Within PET-OMat-S (machine-learned potential), Gd₃Ag₃Si₂Ge (P-62m) is found to have a volume of 21 Å³/atom.
Within SevenNet-0 (machine-learned potential), Ti₃Al (P6₃/mmc) is found to have a volume of 17 Å³/atom. When it is measured, the volume is 16.72 Å³/atom (300 K, diffraction).
Within PET-OMat-S (machine-learned potential), Hf₃Zr₂CrN₆ (P2/m) is found to have a volume of 11 Å³/atom.
Within SevenNet-0 (machine-learned potential), 9R-BaGeO₃ is found to have a volume of 14 Å³/atom.